Calculated properties

cubic ZrTaAl4 (space group #216) by r2SCAN (remark: metallic, and in good metals electrons carry most of the heat) → κe at 300 K (Wiedemann–Franz, PBEsol) 34 W/mK, ratio of bulk modulus to shear modulus 1.40, longitudinal speed of sound 6.55 km/s, shear sound velocity 3.96 km/s, Debye-averaged speed of sound 4.38 km/s, θ_Debye 512 K, minimum lattice contribution to the thermal conductivity 1.2 W/mK
Rb6OsF12 (space group R-3) by r2SCAN → Vzz(Rb) -6.57 ×10²¹ V/m², ηQ(Rb) 0.58, Rb quadrupolar coupling magnitude 21.2 MHz, maximum rubidium nuclear quadrupole resonance (NQR) frequency 11.2 MHz
tetragonal ordered Mg0.25Zn0.75Te (space group #121) by GW (G0W0@r2SCAN) → calculated minimum direct band gap 2.84 eV, quasi-particle pole strength at the valence band top 0.78, quasiparticle renormalization factor Z at the CBM 0.80, bandgap calculated with spin–orbit coupling (SOC) 2.57 eV, calculated SOC-corrected minimum direct gap 2.57 eV [experiment: Mg0.25Zn0.75Te (alloy, F-43m): band gap = 2.4 eV (UV-vis-NIR transmittance)]
rhombohedral Bi6GaO12 (space group #148) by r2SCAN → bandgap calculated with spin–orbit coupling (SOC) 0.00 eV
monoclinic SrMoF6 (space group #12) by r2SCAN+U shifted to the HSE06 gap → long-wavelength refractive index 1.44, ion-clamped dielectric constant 2.06, n(589 nm) 1.45, long-wavelength Δn 0.025, optical birefringence at 589 nm 0.029, photon energy at which the direct absorption coefficient reaches 1 μm⁻¹ 4.60 eV
monoclinic niobium(IV) oxide (space group #14) by r2SCAN + spin-orbit coupling → spin splitting ΔEVB 0.00 meV, spin-splitting coefficient αVB 0.00 eV Å, magnitude of the conduction-band spin splitting 0.00 meV, CB spin-splitting coefficient α 0.00 eV Å
Rh2PtZn (space group Cm) by r2SCAN → Vzz(Zn) 2.66 ×10²¹ V/m², ηQ(Zn) 0.33, Zn quadrupolar coupling magnitude 7.85 MHz, maximum zinc nuclear quadrupole resonance (NQR) frequency 2.31 MHz
C14H20Cl4N2O4U (space group P-1) by r2SCAN+rVV10 → Vzz(N) 1.83 ×10²¹ V/m², ηQ(N) 0.45, N quadrupolar coupling magnitude 0.902 MHz, maximum nitrogen nuclear quadrupole resonance (NQR) frequency 0.777 MHz, Vzz(U) 73.5 ×10²¹ V/m², ηQ(U) 0.04
hexagonal TaCr (space group #194) by r2SCAN → ρλ figure of merit along the worst transport axis 21.5 ×10⁻¹⁶ Ω m²
monoclinic Ir3Zn7 (space group #12) by r2SCAN → elastic tensor component C46 -7.4 GPa
marcasite iron ditelluride (space group #58) by r2SCAN → CBM effective mass 1.40 m₀
cubic AcGaO3 (space group #221) by r2SCAN → distance to the convex hull 0.0 meV/atom, cohesive energy per atom 5.94 eV per atom, density 9.33 g/cm³, spin-orbit-corrected formation energy per atom -2.957 eV per atom
rhombohedral RbGdO2 (space group #166) by r2SCAN → average spin moment ms per Gd site including the moments it induces 7 Bohr magnetons
CaZrIr2 (space group P4/mmm) by r2SCAN → reflectance at 450 nm 39 %, reflectance at 550 nm 48 %, reflectance at 633 nm 57 %, reflectance at 650 nm 58 %
monoclinic Mg2Zr (space group #12) by r2SCAN → Zr–Zr nearest-neighbor distance 3.00 Å, Mg–Mg nearest-neighbor distance 3.01 Å
monoclinic La4IrGe (space group #15), recoil-free γ-ray resonance absorption by iridium-193 by r2SCAN → δIS (Ir, rel. to Ir metal) 2.27 mm/s
monoclinic RbLu(NH2)4 (space group #15) by r2SCAN → mh* (13° from c) 2.7 m₀, effective hole mass along a direction tilted 13° from the normal to the b–c plane 7.3 m₀, hole eff. mass (b direction) 7.4 m₀
Nb2Pd9Pt (space group P4/mmm) by r2SCAN → enthalpy of formation -0.3 eV per atom
monoclinic CsTl2ZrBr8 (space group #10) by r2SCAN+rVV10 → daylight transmission at 10 nm thickness 95 %, width of the energy range where the principal components of Re ε differ in sign 1.20 eV, average interband ε₂ between 800 and 2500 nm 0.06
Cu5Ag2 (space group I4/mmm) by r2SCAN → abs. cross section per particle volume (small sphere in water, 400–700 nm) 29 μm²/μm³, abs. cross section per particle volume (small sphere in water, 700–1350 nm) 1.1 μm²/μm³
In4Ga5Sn2 (space group P2/m) by r2SCAN → plasma frequency 6.46 eV, square root of the mean-square Fermi velocity 9.76 ×10⁵ m/s, product of resistivity and mean free path 12.2 ×10⁻¹⁶ Ω m², plasma frequency along the direction where it is lowest 6.26 eV, plasma frequency along the direction where it is highest 6.68 eV, best-axis ρλ 11.7 ×10⁻¹⁶ Ω m²
monoclinic K2BiInO4 (space group #10) by r2SCAN → enthalpy of formation -1.6 eV per atom
rhombohedral La3FeBi (space group #160) by r2SCAN+rVV10 → ρλ figure of merit along the worst transport axis 13.8 ×10⁻¹⁶ Ω m²
triclinic LuMoO4Cl (space group #2) by r2SCAN shifted to the HSE06 gap → photon energy at which the direct absorption coefficient reaches 1 μm⁻¹ 4.48 eV, calculated energy difference ΔE (absorption onset minus band gap) 0.37 eV, photon energy at which the direct absorption coefficient reaches 10 μm⁻¹ 4.95 eV, direct optical absorption coefficient α at λ = 589 nm 0.00 per μm, ideal solar cell efficiency η (thickness L = 0.5 μm, direct absorption) 0.0 %
tetragonal MgVPd14 (space group #123) by r2SCAN → average volume per atom 15 Å^3/atom
Sr2BiSbO6 (space group Pn-3) by r2SCAN → band gap pressure coefficient 14.9 meV/GPa, calculated ∂Eg/∂(ln V) -2.06 eV, calculated slope of the minimum direct gap vs. ln(V/V0) -3.14 eV, bulk modulus (K) 138 GPa
monoclinic CH4Co2O7P2 (space group #15) by r2SCAN+rVV10 → ratio of bulk modulus to shear modulus 2.45, longitudinal speed of sound 6.33 km/s, shear sound velocity 3.25 km/s, Debye-averaged speed of sound 3.64 km/s, θ_Debye 500 K, minimum lattice contribution to the thermal conductivity 1.5 W/mK
Ta4Ru5Rh (space group C2/m) by r2SCAN → average volume of tantalum atoms by Bader partitioning 12.8 Å3, average volume of ruthenium atoms by Bader partitioning 17.0 Å3, average volume of rhodium atoms by Bader partitioning 17.0 Å3
VMoPt4 (space group Pmmm) by r2SCAN → Mo quadrupolar coupling magnitude 1.38 MHz, maximum molybdenum nuclear quadrupole resonance (NQR) frequency 0.411 MHz
RbCoRuCl6 (space group C2) by r2SCAN+U+rVV10 → enthalpy of formation -1.2 eV per atom
orthorhombic Ir2Te3 (space group #60) by r2SCAN → enthalpy of formation -0.3 eV per atom
Li4Fe3Sb(PO4)4 (space group P1) by r2SCAN+U → μ_Sb -0.10 Bohr magnetons